ScCoB2 [No. 38]
functional: MACE-MPA-0 (machine-learned potential)
bulk modulus: 132 GPa

W6SnPb [Pm-3], 1 + 1 superlattice
functional: WC
reflectance at 589 nm: 56.79 %
refractive index at 589 nm: 4.447
extinction coefficient at 589 nm: 3.391
refractive index at 193 nm: 2.030
extinction coefficient at 193 nm: 2.346

PdAu [No. 164], 3/3 superlattice
functional: LDA
volume: 15.5 Å³/atom

zinc-blende GaBi
functional: PET-OMAD-S (machine-learned potential)
volume: 31.6 Å³/atom

ordered Ta1.5Nb1.5Pt [No. 155], 1/1 superlattice
functional: PBEsol
density of states within about 0.4 eV of the Fermi level: 1.014 states/eV per atom

ordered Sn0.5Ge0.5O2 [No. 119]
functional: SCAN+rVV10
remark: doubtful: it includes the strain energy of another functional's geometry
formation energy: -1.78 eV/atom

Co2AsTe2, isolated sheet
functional: MACE-MPA-0 (machine-learned potential)
remark: doubtful: it includes the strain energy of another functional's geometry
formation energy: -0.22 eV/atom

Hf6Ge2N [No. 162]
functional: PBEsol
calculated band gap: 0.00 eV

YBiIn2O6 [P-6m2], 2 + 2 superlattice
functional: mBJ
electron effective mass: 0.69 m_e

ordered CsCuS0.5Se0.5 [No. 38]
functional: PBE0
calculated band gap: 3.50 eV

Fe2Pt2NiAuCu2 [P-4m2], 2 + 2 superlattice
functional: r²SCAN
volume: 13.4 Å³/atom

MnZnMo2O8 [No. 2], 2/2 superlattice
functional: SevenNet-0 (machine-learned potential)
bulk modulus: 110 GPa

CoPtNi [No. 187]
functional: WC
density of states within about 0.4 eV of the Fermi level: 1.274 states/eV per atom
spin polarisation near the Fermi level: -70.38 %
largest spin moment on one atom: 1.884 μB
magnetocrystalline anisotropy (positive for an easy axis): -1.595 meV/atom
magnetocrystalline anisotropy per volume (positive for an easy axis): -20.95 MJ/m³
orbital moment of the most magnetic element: 0.053 μB

Co2LiGe [Fm-3m]
functional: PET-OMat-S (machine-learned potential)
volume: 11.0 Å³/atom
observed: volume 11.41 Å³/atom (diffraction)

Y2CuInC [No. 123]
functional: HSE06
calculated band gap: 0.00 eV

Cu2CrSbTe4 [No. 166], 1/1 superlattice
functional: r²SCAN
magnetic moment: 0.38 μB/atom

SrCaPd2Ga [No. 3], 2/2 superlattice
functional: PBEsol
formation energy: -0.70 eV/atom

LaGaSe2 [No. 31]
functional: TPSS
onset of strong absorption (10 per μm): 2.052 eV
reflectance at 589 nm: 43.99 %
refractive index at 589 nm: 4.858
extinction coefficient at 589 nm: 0.614
refractive index at 193 nm: 1.378
extinction coefficient at 193 nm: 2.339

LaScPd2In2 [No. 164]
functional: PET-OMAD-S (machine-learned potential)
elastic constant C44: 12.41 GPa
highest zone-centre vibration of the computed cell: 190.7 cm⁻¹
Poisson's ratio (Hill average): 0.415
longitudinal speed of sound in a polycrystal: 3.459 km/s
transverse speed of sound in a polycrystal: 1.318 km/s
elastic Debye temperature: 159.8 K

LaTaFeSn2 [No. 67], 1/1 superlattice
functional: BEEF-vdW
remark: doubtful: it includes the strain energy of another functional's geometry
formation energy: -0.10 eV/atom

Co5Pd [No. 187]
functional: mBEEF
density of states within about 0.4 eV of the Fermi level: 0.782 states/eV per atom
spin polarisation near the Fermi level: -64.81 %
largest spin moment on one atom: 1.874 μB

ScCu2Ag2Sn [No. 44], 1/1 superlattice
functional: r²SCAN
density: 8.198 g/cm³
mean distance to the nearest neighbour: 2.675 Å
lattice constant a: 5.188 Å
lattice constant b: 5.583 Å
lattice constant c: 7.084 Å
mean distance from Cu to its 6 nearest neighbours: 2.599 Å

Sc3Cu2 [No. 164]
functional: HSE06
formation energy: -0.10 eV/atom

Zr6CN [No. 149]
functional: MS-B86bl
remark: doubtful: it includes the strain energy of another functional's geometry
formation energy: -0.67 eV/atom

ordered GaSe0.5S0.5 [No. 186]
functional: GLLB-SC
hole mass (harmonic mean over directions): 0.441 m_e

ordered NbCo2Al0.5Ga0.5 [No. 123], 1/1 superlattice
functional: MS1
magnetic moment: 0.50 μB/atom

ScInTeSe [No. 6], 1/1 superlattice
functional: PBEsol
formation energy: -0.99 eV/atom

MgSnO3 [No. 63]
functional: HSE06
formation energy: -1.98 eV/atom

Ni3Pd3Sn2 [No. 11], 2/2 superlattice
functional: MACE-MPA-0 (machine-learned potential)
volume: 14.8 Å³/atom

Ta2Pd [No. 140]
functional: LDA
volume: 16.6 Å³/atom

ScCo2Ga2 [No. 139]
functional: LDA
remark: doubtful: it includes the strain energy of another functional's geometry
formation energy: -0.36 eV/atom

Ta3W3Au2 [R-3], 2 + 2 superlattice
functional: HISS
volume: 16.7 Å³/atom